Calculated properties

DFT (PBEsol) run on AgInGeTeS3 in P1 finished: volume = 26 Å³/atom
HISS run on Nb5Mo3 in P4/mmm, -2% biaxial strain in the (100) plane finished: volume = 16 Å³/atom
CHGNet 0.3.0 (machine-learned potential) run on ZrGa2 in P6/mmm (remark: doubtful: it relaxed to a cell whose proportions differ from the given one's by over 8%) finished: volume = 18 Å³/atom; vs measured: ZrGa2 (Cmmm): volume 17.69 Å³/atom (diffraction)
MACE-MPA-0 (machine-learned potential) run on delafossite AgInO2 in R-3m finished: volume = 16 Å³/atom; vs measured: volume 14.63 Å³/atom (diffraction)
r2SCAN meta-GGA run on LiAlS2 in P63/mmc finished: volume = 19 Å³/atom
DFT (PBEsol) run on Ti4AlSiN2 in P-6m2 finished: volume = 12 Å³/atom
r2SCAN+rVV10 run on Ag2GeTe3 in Cm finished: volume = 31 Å³/atom
r2SCAN0 run on Cd2Hg2SSeTe2 in Amm2 finished: volume = 31 Å³/atom
PET-OMat-S (machine-learned potential) run on SrSiAsP in I212121 finished: volume = 25 Å³/atom
PET-OMat-S (machine-learned potential) run on PbS2 in P42/mnm finished: volume = 28 Å³/atom
SevenNet-0 (machine-learned potential) run on Ni5In in P-62m finished: volume = 12 Å³/atom
SG4 run on InGa3As2P2 in Amm2 finished: volume = 23 Å³/atom
HSE06 hybrid DFT run on Mg2PtAg in Cmmm finished: volume = 17 Å³/atom
DFT (PBEsol) run on SrCuAlSi2 in I-4m2 finished: volume = 18 Å³/atom
r2SCAN meta-GGA run on BaSr2As2 in P-3m1 finished: volume = 37 Å³/atom
HSE06 hybrid DFT run on BaSnF6 in R-3 finished: volume = 15 Å³/atom
DFT (PBEsol) run on rhombohedral Ca3SiO5 in R3m, -3.6% biaxial strain in the (10-10) plane finished: volume = 13 Å³/atom; vs measured: unstrained Ca3SiO5 (R3m): volume 13.10 Å³/atom (diffraction)
DFT-LDA run on Ga2Al2PSbAs2 in Fmm2 finished: volume = 23 Å³/atom
MACE-MPA-0 (machine-learned potential) run on HfZrNi4B4 in Cmmm finished: volume = 10 Å³/atom
PET-OMAD-S (machine-learned potential) run on Ta2W2Re in I4mm finished: volume = 16 Å³/atom
HSE06 hybrid DFT run on TaPd in P4/mmm finished: volume = 16 Å³/atom
r2SCAN+D3(BJ) run on C2HgN2S2 in C2/m, pressurized to 0.5 GPa finished: volume = 19 Å³/atom; vs measured: C2HgN2S2 (C2/m) at ambient pressure: volume 20.12 Å³/atom (diffraction)
PET-OMat-S (machine-learned potential) run on Ca4Cu4SbAs3 in I4mm finished: volume = 21 Å³/atom
Stillinger-Weber (force field) run on Cd3S2Se in P63mc finished: volume = 26 Å³/atom
BLYP run on AlP in P-6m2 finished: volume = 18 Å³/atom
r2SCAN meta-GGA run on La4Rh4PbSi3 in I4mm finished: volume = 23 Å³/atom
vdW-DF run on SrAg5 in F-43m finished: volume = 23 Å³/atom; vs measured: SrAg5 (P6/mmm): volume 21.29 Å³/atom (diffraction)
MS2 run on Mg5Y3 in I4/mmm finished: volume = 26 Å³/atom
MS0 run on Ga2BP3 in Cmc21, uniaxial strain ∥ [010]: +1.5% finished: volume = 17 Å³/atom
DFT (PBEsol) run on ScPd6Sb in P4/mmm finished: volume = 16 Å³/atom
r2SCAN meta-GGA run on Al4P2AsSb in R3m finished: volume = 23 Å³/atom
DFT (PBEsol) run on HfZr2PbO8 in I-42m, pressurized to 7.5 GPa finished: volume = 11 Å³/atom